First-principles data

PBE gives AuSn3 in Pm-3m, cubic a bulk modulus B of 60 GPa.
PBEsol gives beta-trisilicon tetranitride in P6_3/m, hexagonal (started as P63/m) a ΔE_f of -1.26 eV atom⁻¹. Experimentally, it has a formation enthalpy of -828 kJ/mol, or -1.226 eV/atom (powder, 298.15 K, fluorine combustion calorimetry).
LDA predicts that TiTaSi4 in F222 has a N(E) within ~0.2 eV of E_F of 0.255 states/eV per atom.
PET-OMat-S (machine-learned potential) predicts that MoN2Nb in P-6m2, hexagonal has a frequency of the lowest Γ-point optical mode (negative values denote imaginary frequencies) of 104.1 cm^-1.
PBE gives MgCd2ZnO4 in P3m1 (-1.5% biaxial strain in the (11-20) plane, other dimensions held) a conduction-band effective mass of 0.12 m_e.
SevenNet-l3i5 (machine-learned potential) predicts that anatase titania has a ΔE_f of -3.05 eV atom⁻¹. In the lab, TiO2 (I41/amd) shows a formation enthalpy of -939.7 kJ/mol (anatase, 298 K).
PET-OMAD-S (machine-learned potential) predicts that AgHgNaTe2 in P-4m2, tetragonal has a C44 of 13.27 GPa, a ν_H of 0.351, a polycrystalline P-wave velocity of 2.856 km s⁻¹, a transverse sound velocity v_t of the polycrystalline aggregate of 1.368 km s⁻¹ and a Debye temperature from elastic constants of 147.9 K.
r2SCAN predicts that 2H-carborundum in P6_3mc, hexagonal has a frequency of the lowest Γ-point optical mode (negative values denote imaginary frequencies) of 270.8 cm^-1, an average high-frequency dielectric constant of 6.586, a directionally averaged long-wavelength refractive index of 2.566 and a refractive index difference n_e − n_o of 0.066. In the lab, it shows an electronic permittivity of 6.51 (2H, in the basal plane) and a refractive index of 2.6686 (2H, at 500 nm). In the lab, SiC (hexagonal (synthetic moissanite), P63mc) shows a size of the birefringence of 0.043 (single crystal, at 589 nm).
r2SCAN gives WTi2SiO8 in Pm (on the lattice of WHf2SiO8) an avg. NN distance r_NN of 1.882 Å and an avg. NN distance at the Ti site (6 neighbors) of 2.034 Å.
PBEsol predicts that RuB2 in Pmmn (+1.6% biaxial strain in the (001) plane) has a N(E) within ~0.2 eV of E_F of 0.217 states/eV per atom, a strain energy E_s of 8.710 meV/atom and an average in-plane stress (tensile positive) of 9.636 GPa.
SCAN predicts that Cu4Ni3 in I4/mmm, tetragonal has a total magnetic moment per atom of 0.16 μ_B/atom.
HSE06 predicts that a sheet of WMoO6 has a calculated energy band gap of 1.19 eV.
HSE06 predicts that KLaNBr in R3m has a calculated energy band gap of 3.17 eV.
PBE gives a freestanding sheet of NbS3SeW (-1.5% uniaxial strain in its plane, at right angles to a shortest lattice vector) a unit-cell edge length a of 3.319 Å, a lattice constant b of 5.651 Å, an avg. NN distance r_NN of 2.448 Å, a thickness d from the bottommost to the topmost atom of 3.293 Å, a smallest first-neighbour distance of niobium of 2.450 Å and a largest Nb–ligand distance in the first coordination shell of 2.594 Å.
PBEsol predicts that spinel CdAl2O4 in Fd-3m has a total-energy difference E − E_Cmcm of -83.50 meV/atom.
optB88-vdW predicts that AlHfLuO5 in Amm2, orthorhombic has a volume of 13.4 A^3/atom.